ThMn2Si2 (I4/mmm): calculated and measured properties

Volume
- calculated, r²SCAN+rVV10: 17.47 Å³/atom
- calculated, DFT (PBE): 16.52 Å³/atom
- calculated, r2SCAN meta-GGA: 17.65 Å³/atom
- expt.: 16.97 Å³/atom (diffraction)
- expt.: 16.70 Å³/atom (diffraction)